With PBEsol, we obtain for cubic Ag7P [Fm-3m] a mean atomic volume of 16.5 Å³/atom.
Calculations on C2HgN2S2 [P21/c] with MACE-MPA-0+D3(BJ) (machine-learned potential) yield a mean atomic volume of 19.3 Å³/atom. In the lab, C2HgN2S2 (C2/m) shows a volume of 20.12 Å³/atom (diffraction).
With PBEsol, we obtain for CsKH2S2 [Pm] (+2% biaxial strain in the (100) plane) a mean atomic volume of 26.8 Å³/atom.
Calculations on orthorhombic CdHg3STe3 [Amm2] (ε_biax = +0.8% in the (001) plane) with GAM yield a mean atomic volume of 36.4 Å³/atom.
With PBEsol, we obtain for tetragonal MgSnP2 [I-42d] a mean atomic volume of 24.8 Å³/atom.
With HSE06+D3, we obtain for Se5S3 [P1] a mean atomic volume of 30.4 Å³/atom.
With LDA, we obtain for rhombohedral SnGe2C [R3m] (P = 2 GPa) a mean atomic volume of 18.0 Å³/atom.
Calculations on tetragonal Cs2AgI [P4/mmm] with PBEsol yield a mean atomic volume of 43.8 Å³/atom.
With MACE-MPA-0 (machine-learned potential), we obtain for hexagonal AgMg5 [P-62m] a mean atomic volume of 21.1 Å³/atom.
Calculations on Sn4GeSi3 [Cm] with PET-OMat-S (machine-learned potential) yield a mean atomic volume of 28.5 Å³/atom.
With MACE-MPA-0 (machine-learned potential), we obtain for monoclinic K3Tl2InO6 [C2/m] a mean atomic volume of 16.0 Å³/atom.
With EAM (force field), we obtain for monoclinic PdPtAuCu2 [Cm] (P = 5 GPa) a mean atomic volume of 13.5 Å³/atom.
With WC, we obtain for zincblende HgTe (P = 2 GPa) a mean atomic volume of 33.4 Å³/atom. Experiment gives HgTe (F-43m) at ambient pressure a volume of 33.50 Å³/atom (diffraction).
With PBEsol, we obtain for orthorhombic TiCuZnIn [Pmmm] a mean atomic volume of 15.6 Å³/atom.
Calculations on Au3In [Pmmn] (+1.5% biaxial strain in the (001) plane) with MACE-MPA-0 (machine-learned potential) yield a mean atomic volume of 19.2 Å³/atom. As measured, unstrained Au3In (Pmmn) has a volume of 17.98 Å³/atom (diffraction).
With SOGGA11, we obtain for SrMgO2 [I41/amd] a mean atomic volume of 14.1 Å³/atom.
With PBEsol, we obtain for orthorhombic Mg3Te2Se [Immm] a mean atomic volume of 23.9 Å³/atom.
With PET-OMat-S (machine-learned potential), we obtain for In3BN4 [P-43m] a mean atomic volume of 12.8 Å³/atom.
With LDA, we obtain for Ni2AuCu [Cmmm] a mean atomic volume of 12.0 Å³/atom.
Calculations on tetragonal Al3NAs2 [I-4m2] with PET-OMat-S+D3(BJ) (machine-learned potential) yield a mean atomic volume of 17.6 Å³/atom.
With r²SCAN+rVV10, we obtain for trigonal Hf2TiPt9 [P-3m1] (ε_biax = -1.5% in the (0001) plane) a mean atomic volume of 15.3 Å³/atom.
Calculations on Mg3Ca [P63/mmc] with PBEsol yield a mean atomic volume of 26.3 Å³/atom.
Calculations on tetragonal NiCuS2 [P-4m2] with rVV10 yield a mean atomic volume of 17.5 Å³/atom.
Calculations on MgOBr [C2/m] with HSE06+D3 yield a mean atomic volume of 17.6 Å³/atom.
Calculations on NiAu3 [P4/mmm] with r2SCAN yield a mean atomic volume of 15.7 Å³/atom.
Calculations on rhombohedral Nb3C2 [R-3c] with r²SCAN+SOC yield a mean atomic volume of 13.0 Å³/atom.
With r2SCAN, we obtain for tetragonal ZnSiSb2 [I-42d] a mean atomic volume of 27.5 Å³/atom.
With WC, we obtain for trigonal TaVCN [P-3m1] a mean atomic volume of 10.0 Å³/atom.
With HSE06, we obtain for orthorhombic SnGe2C2 [Imm2] a mean atomic volume of 16.0 Å³/atom.
Calculations on cubic Ca6ZrS8 [Fm-3m] with PET-OMat-S (machine-learned potential) yield a mean atomic volume of 24.4 Å³/atom.
Calculations on monoclinic Ga4AlAs3N2 [C2] (P = 8 GPa) with PET-OMAD-S (machine-learned potential) yield a mean atomic volume of 15.9 Å³/atom.
With HSE06+D3(BJ), we obtain for monoclinic As2Se3 (ε_[001] = -2%, uniaxial) a mean atomic volume of 23.6 Å³/atom. Experiment gives unstrained As2Se3 (P21/c) a volume of 25.93 Å³/atom (diffraction).